We ran CHGNet 0.3.0 (machine-learned potential) on intermetallic Ag<sub>5</sub>Zn<sub>8</sub> (No. 217) and found that its mean atomic volume is 16.2 Å³ per atom. As measured, Ag5Zn8 (I-43m) has a volume of 15.62 Å³/atom (diffraction). We ran PBE on In3GaAl2Sb6 (Cm) and found that its calculated bandgap energy is 0.16 eV.